We ran DFT (LDA) on monoclinic Ti2Sn2S5Te3 [Pm] ((001) biaxial strain, ε = -2.4%) and found that its calculated Eg is 0.00 eV.
When trigonal Hf2GeSiO8 [P3m1] is calculated with DFT (r2SCAN), the calculated Eg is 4.43 eV.
We ran hybrid DFT (HSE06) on a sheet of MoO2 (+2% biaxial strain in its plane) and found that its calculated Eg is 1.10 eV.
When NaLaTi2O6 [Fm-3m] (at 6 GPa) is calculated with DFT-PBEsol, the calculated Eg is 1.84 eV.
We ran DFT-PBEsol on paraelectric LiNbO3 [R-3c] (+2% uniaxial strain along [1-100]) and found that its calculated Eg is 2.50 eV. Experiment gives LiNbO3 (R3c) an optical gap of 3.95 eV (taking the gap as indirect, at an unstated temperature, by optical absorption, on a near-stoichiometric single crystal).
We ran DFT-PBE on hexagonal Si3As3N [P63/m] and found that its calculated Eg is 0.22 eV.
When cubic SrTiO3 [Pm-3m] ((001) biaxial strain, ε = +0.5%) is calculated with GW (G₀W₀@PBE), the calculated Eg is 3.15 eV. Experiment gives unstrained SrTiO3 (Pm-3m) a band gap of 3.2 eV (powder, photoelectrochemical photocurrent spectrum).
When glaserite K3NaS2O8 (at p = 2.5 GPa) is calculated with PBE0@PBE, the calculated Eg is 8.62 eV.
When cubic AlAg3 [Pm-3m] is calculated with RPBE, the calculated Eg is 0.00 eV.
We ran hybrid DFT (HSE06) on rhombohedral Al2NP [R3m] and found that its calculated Eg is 0.31 eV.
We ran PBE0 on rhombohedral ScBi2FeO6 [R3] ((0001) biaxial strain, ε = +3%) and found that its calculated Eg is 4.05 eV.
When trigonal LaYO3 [P-3m1] is calculated with hybrid DFT (HSE06), the calculated Eg is 5.50 eV.
We ran optB88-vdW on CdSnI4 [C2/m] and found that its calculated Eg is 1.57 eV.
When Cd3ZnSe4 [Cm] is calculated with HSE06@PBE, the calculated Eg is 1.43 eV.
When wurtzite BeTe is calculated with HSE06@PBE, the calculated Eg is 2.83 eV. When BeTe (F-43m) is measured, the band gap is 2.8 eV (indirect).
We ran HSE06@PBE on trigonal SnZrSe4 [P-3m1] and found that its calculated Eg is 1.11 eV.
We ran HSE06@PBE on tetragonal CdMgZn2Se4 [P-42m] ((110) biaxial strain, ε = +1.6%) and found that its calculated Eg is 1.92 eV.
We ran DFT (LDA) on rhombohedral NiPt [R-3m] ((0001) biaxial strain, ε = +1%) and found that its calculated Eg is 0.00 eV. In the lab, unstrained Pt0.5Ni0.5 (alloy, disordered fcc, Fm-3m) shows a band gap of 0 eV (a metal, no gap).
We ran DFT-PBE on hexagonal LiCl [P63/mmc] and found that its calculated Eg is 5.17 eV. When LiCl (NaCl structure, Fm-3m) is measured, the band gap is 9.5 eV (approximate value).
When orthorhombic Ru4CoNiAl6 [Cmmm] is calculated with optB86b-vdW, the calculated Eg is 0.00 eV.
We ran HSE03 on a two-dimensional (2D) nanosheet of PbHgSe2 and found that its calculated Eg is 0.90 eV.
We ran DFT (LDA) on monoclinic Al4GeO8 [C2/m] and found that its calculated Eg is 3.94 eV.
When rhombohedral Ge3Si7 [R3m] is calculated with rVV10, the calculated Eg is 0.37 eV. When Si0.70Ge0.30 (alloy, amorphous) is measured, the optical gap is 1.5 eV (film, hydrogenated (a-Si1-xGex:H)).
We ran HSE06@PBE on monoclinic GaAlSe3 [Cm] and found that its calculated Eg is 1.38 eV.